compound  space group  system  method  remark  highest Γ-point phonon frequency [cm-1]  measured
t-elemental selenium  -  -0.8% biaxial strain in the (0001) plane  PET-MAD-S 1.6+D3(BJ) (machine-learned potential)  doubtful: it relaxed to a cell whose proportions differ from the given one's by over 8%; without LO-TO splitting  218  unstrained Se (chain-structured selenium, P3121): highest zone-centre phonon = 236 cm⁻¹ (powder, Raman spectroscopy)
zinc-blende Si0.5Ge0.5  -  -  r2SCAN meta-GGA  without LO-TO splitting  418  Si0.5Ge0.5 (diamond-type random alloy, Fd-3m): highest zone-centre phonon = 490 cm⁻¹ (film, 300 K, Raman scattering)
WTiCO  R3m  -  PET-MAD-S 1.6 (machine-learned potential)  without LO-TO splitting  688  -
CuLiS  F-43m  at 4 GPa  DFT (PBEsol)  without LO-TO splitting  420  -
tetragonal strontium dicarbide  I4/mmm  +1% uniaxial strain along [001]  DFT (PBE)  without LO-TO splitting  1853  unstrained SrC2 (I4/mmm): highest zone-centre phonon = 1852 cm⁻¹ (Raman)
cubic BZO  Pm-3m  +3% biaxial strain in the (001) plane  MACE-MPA-0 (machine-learned potential)  without LO-TO splitting  496  unstrained BaZrO3 (cubic perovskite, Pm-3m): highest zone-centre phonon = 516 cm⁻¹ (single crystal, infrared reflectivity with Kramers-Kronig analysis)
TiSi4C5  P3m1  -  PET-OMat-S (machine-learned potential)  without LO-TO splitting  871  -
ordered Sn0.125Si0.875  Pm  +1.5% biaxial strain in the (100) plane  AM05  without LO-TO splitting  485  -
Sn2ScKO6  Amm2  -  MACE-MPA-0 (machine-learned potential)  without LO-TO splitting  733  -
ordered Sn0.5Si1.5GeC  Cmm2  -  PET-MAD-S 1.6 (machine-learned potential)  doubtful: it relaxed to a cell whose proportions differ from the given one's by over 8%; without LO-TO splitting  659  -
CaZnCl4  -  sheet  MACE-MPA-0 (machine-learned potential)  without LO-TO splitting  280  -
CuAu-ordered GaP0.5As0.5  P-4m2  -  DFT (PBEsol)  without LO-TO splitting  347  -
ordered In0.5Ga0.5Sb  P3m1  -  PET-OMAD-S (machine-learned potential)  without LO-TO splitting  202  -
PtOsMn6N2  P4/mmm  -  PET-OMat-S (machine-learned potential)  without LO-TO splitting  653  -
mercuric sulfide  F-43m  on the lattice of HgSe  Stillinger-Weber (force field)  without LO-TO splitting  311  HgS (F-43m): highest zone-centre phonon = 177 cm⁻¹ (film, optical spectra)
CaMnS2  I41/amd  -  DFT (PBE)  without LO-TO splitting  280  -